Simulation summary

When MoCo4Al5 [P4/mmm] (-3% biaxial strain in the (100) plane) is calculated with MACE-MPA-0 (machine-learned potential), the V/N is 11.9 Å^3/atom.
Experimentally, UGa3 (Pm-3m) has a volume of 19.16 Å³/atom (diffraction). When UGa3 [P4/mmm] is calculated with r²SCAN (remark: not the ground state), the V/N is 19.5 Å^3/atom.
When Ca5In4Al [P4/mmm] is calculated with HSE06, the V/N is 28.2 Å^3/atom.
We ran SOGGA on Fe2 N1 Ni1 Zn1 [No. 123] and found that its V/N is 10.3 Å^3/atom.
When V2S5 [Pmmn] is calculated with rVV10, the V/N is 25.0 Å^3/atom.
When C2 Ca1 Cd1 O6 [No. 148] is calculated with rVV10, the V/N is 12.1 Å^3/atom.
We ran r²SCAN+rVV10 on La1 Ni4 Si4 Y1 [No. 65] and found that its V/N is 15.4 Å^3/atom.
We ran PBEsol on Ba3 O9 Ti2 Zr1 [No. 65] (at a pressure of 6 GPa) and found that its V/N is 12.9 Å^3/atom.
When Ge1 Sc4 Se3 [No. 13] is calculated with PBEsol, the V/N is 19.9 Å^3/atom.
When As4 Ga3 N4 Sb5 [No. 160] is calculated with PBEsol, the V/N is 21.8 Å^3/atom.
When Fe3 Mn4 Ni1 [No. 139] is calculated with PBEsol, the V/N is 10.9 Å^3/atom.
When Br3 C2 N1 [No. 14] (at a pressure of 1.5 GPa) is calculated with r²SCAN+D4, the V/N is 21.4 Å^3/atom.
We ran PBEsol on Co1 Hf1 Ni1 Si2 [No. 66] and found that its V/N is 13.1 Å^3/atom.
We ran r²SCAN+D3(BJ) on TaW3SSe7 [P3m1] (-1.5% uniaxial strain along [11-20]) and found that its V/N is 20.4 Å^3/atom.
As measured, unstrained SnSe (Fm-3m) has a volume of 27.27 Å³/atom (diffraction). When NaCl-type tin(II) selenide ((111) biaxial strain, ε = +0.75%) is calculated with WC, the V/N is 26.4 Å^3/atom.
We ran PBEsol on Fe3 N2 [No. 167] and found that its V/N is 8.4 Å^3/atom.
In the lab, unstrained SrTiO3 (I4/mcm) shows a volume of 11.84 Å³/atom (diffraction). When tetragonal strontium titanium oxide [No. 140] ((110) biaxial strain, ε = -0.75%) is calculated with HSE06, the V/N is 11.7 Å^3/atom.
When MoP2 [Cmc21] (at 3 GPa) is calculated with r²SCAN, the V/N is 14.5 Å^3/atom.
We ran SevenNet-l3i5 (machine-learned potential) on SnHfSe4 [P-42c] and found that its V/N is 33.9 Å^3/atom.
We ran PET-OMat-S (machine-learned potential) on Mn2 Ni2 Pd1 Pt1 [No. 123] and found that its V/N is 13.5 Å^3/atom.
Measurements on YOCl (P4/nmm) find a volume of 16.75 Å³/atom (diffraction). When tetragonal YOCl [P4/nmm] is calculated with GAM, the V/N is 17.7 Å^3/atom.
We ran PBEsol on C3 Mo1 Ta1 Ti2 [No. 2] and found that its V/N is 11.5 Å^3/atom.
We ran r²SCAN on Ag4 Hg2 O1 S1 Sn2 Te6 [No. 8] and found that its V/N is 30.6 Å^3/atom.
When Hf3 Rh4 Si4 Ti1 [No. 2] is calculated with PBEsol, the V/N is 15.1 Å^3/atom.
When Co1 Cu3 Ni4 [No. 10] is calculated with PET-OMat-S (machine-learned potential), the V/N is 11.1 Å^3/atom.
When Al4 Ba1 O7 [No. 15] (under uniaxial strain of +2.4% in the [001] direction) is calculated with PBEsol, the V/N is 14.0 Å^3/atom.
We ran PBEsol on Co1 Ge2 Ni3 Si2 [No. 6] and found that its V/N is 12.4 Å^3/atom.
When Al2 Li3 Pd1 Zr2 [No. 156] is calculated with r²SCAN+rVV10, the V/N is 16.7 Å^3/atom.
When Cu1 Ti1 V2 [No. 99] is calculated with PBEsol, the V/N is 13.4 Å^3/atom.
When Ba1 Fe2 O6 Sr1 [No. 123] (FM configuration) is calculated with PBEsol, the V/N is 11.4 Å^3/atom.
When S6 Sn2 W1 [No. 12] is calculated with rev-vdW-DF2, the V/N is 22.4 Å^3/atom.
When Cu6 Ga1 La2 [No. 164] is calculated with PET-MAD-S 1.6 (machine-learned potential), the V/N is 17.1 Å^3/atom.